How well do first-principles methods describe X2-Sc2SiO5 (C2/c)?

Lattice thermal conductivity at 300 K
- calculated, Boltzmann equation in the hybrid HSE06: 3.09 W/(m K)
- calculated, Boltzmann equation in the hybrid HSE06, by the Boltzmann equation in HSE06: 3.09 W/(m K)
- calculated, Boltzmann equation in r2SCAN: 3.57 W/(m K)
- calculated, r²SCAN: 3.6 W/(m K)
- measured: 7.5 W/(m K) (thermal conductivity, monoclinic C2/c, single crystal, 303 K, undoped)
- measured: 2.41 W/(m K) (thermal conductivity, polycrystal, 295 K, hot disk)

Thermal expansion at 300 K
- calculated, r2SCAN, quasi-harmonic to first order: 5.1 10⁻⁶/K
- calculated, r²SCAN: 5.2 10⁻⁶/K
- measured: 6.65 10⁻⁶/K (ceramic, 298 to 1723 K)

Density
- calculated, PBE0: 3.5 g/cm³
- calculated, r2SCAN+rVV10: 3.54 g/cm³
- calculated, HSE: 3.5 g/cm³
- calculated, r²SCAN: 3.51 g/cm³
- calculated, r2SCANh: 3.53 g/cm³
- calculated, r2SCAN0: 3.55 g/cm³
- measured: 3.52 g/cm³ (monoclinic C2/c, single crystal)
- measured: 3.49 g/cm³